DFT results

Task: estimate the optB88-vdW result for rhombohedral COTe (R3m) (+2% uniaxial strain along [11-20]) (remark: doubtful: the differences between the cells may be largely numerical noise or rounding).
Answer: lowest optical phonon at the zone centre (negative if imaginary) 70.61 cm⁻¹

Task: estimate the DFT (PBEsol) result for Co3PtNi2 (P2/m) (+2.25% uniaxial strain along [010]).
Answer: volume 11 Å³/atom

Task: estimate the r2SCAN meta-GGA result for orthorhombic Fe2YO (iron yttrium oxide) (Imma) (-0.5% uniaxial strain along [010]).
Answer: magnetic moment 0.0 μB/atom

Task: estimate the DFT (PBEsol) result for Sc3VCo4 (R-3m).
Answer: density of states within about 0.2 eV of the Fermi level 0.778 states/eV per atom, spin polarisation near the Fermi level 32.87 % and largest spin moment on one atom 0.665 μB

Q: What does DFT (PBEsol) give for cubic FePd7 intermetallic (Fm-3m) (+0.75% biaxial strain in the (110) plane)?
A: The density is 11.54 g/cm³, the mean distance to the nearest neighbour is 2.705 Å, the shortest distance from Fe to its first shell of neighbours is 2.705 Å, the longest distance from Fe to its first shell of neighbours is 2.744 Å and the strain normal to the (110) plane is -0.679 %.

Task: estimate the r2SCAN+SOC result for beta-TaNO (at 10 GPa).
Answer: volume 10 Å³/atom
When TaNO (P21/c) at ambient pressure is measured, the volume is 10.76 Å³/atom (diffraction).

Q: What does rev-vdW-DF2 give for monoclinic HfZrSeO5 (Pm) (-1% uniaxial strain along [010])?
A: The energy relative to the unstrained cell is 1.212 meV/atom and the uniaxial stress, positive in tension is -2.774 GPa.

Q: What does rMGGAC give for monoclinic mercury(II) molybdate (P2/c)?
A: The hole mass (harmonic mean over directions) is 1.097 m_e and the median energy of the optical transitions is 5.524 eV.

Task: estimate the HSE06 hybrid DFT result for tetragonal Ni9ZnAs2 (nickel zinc arsenide) (P4/mmm).
Answer: calculated band gap 0.0 eV

Q: What does DFT (PBEsol) give for rhombohedral BaCa2Zn2CdSn (R3m)?
A: The bulk modulus is 32 GPa.

Task: estimate the r2SCAN meta-GGA result for C4H10Se (P1) (+1.5% biaxial strain in the (010) plane) (remark: doubtful).
Answer: electron effective mass 1.07 m_e

Task: estimate the SevenNet-0 (machine-learned potential) result for orthorhombic BaIrGa2 intermetallic (Cmmm).
Answer: elastic Debye temperature 115.3 K

Q: What does r2SCAN meta-GGA give for tetragonal Zr4NiIn intermetallic (P4/mcc) (at 6 GPa)?
A: The reflectance at 589 nm is 56.46 %, the extinction coefficient at 589 nm is 3.276, the refractive index at 193 nm is 1.625 and the extinction coefficient at 193 nm is 1.920.

Q: What does r2SCAN meta-GGA give for orthorhombic LaCu2BiO2Te2 (Cmm2)?
A: The median energy of the optical transitions is 3.654 eV.

Q: What does PET-OMat-S (machine-learned potential) give for orthorhombic Cu2SnSb (copper tin antimonide) (Amm2)?
A: The volume is 19 Å³/atom.

Task: estimate the HSE06 hybrid DFT result for LuPt7 (Fm-3m) (remark: doubtful: it includes the strain energy of another functional's geometry).
Answer: formation energy -0.6 eV/atom